r2SCAN+D3(BJ) gives orthorhombic Sb2Se3 (+1% (100) biaxial strain) a lattice parameter a of 11.89 Å, a lattice constant b of 4.026 Å, a c-axis length of 11.64 Å, a theoretical density of 5.724 g/cm³, a mean NN distance of 2.643 Å and a shortest Se–neighbor distance in the first coordination shell of 2.597 Å. Experimentally, Sb2Se3 (orthorhombic, Pnma) has a = 11.775, b = 3.975, c = 11.626 Å (300 K, Pnma setting, powder XRD, on the paper's own axes). Experimentally, unstrained Sb2Se3 (orthorhombic, Pnma) has a density of 5.81 g/cm³. PBE+D3(BJ) gives ScB5N6 (#155) a lattice parameter a of 4.624 Å, a c-axis length of 18.47 Å, a theoretical density of 2.667 g/cm³ and a mean NN distance of 1.508 Å. PBE predicts that Ga3Al2As3Sb2 (I-4m2) (+0.75% uniaxial strain along [110]) has a lattice parameter a of 4.215 Å, a c-axis length of 29.55 Å, a theoretical density of 4.626 g/cm³, a mean NN distance of 2.550 Å, a shortest As–neighbor distance in the first coordination shell of 2.523 Å and a largest As–ligand distance in the first coordination shell of 2.527 Å. PBEsol predicts that HfZrO4 (#166) has a lattice parameter a of 3.566 Å, a c-axis length of 34.95 Å, a theoretical density of 8.638 g/cm³ and a mean NN distance of 2.175 Å.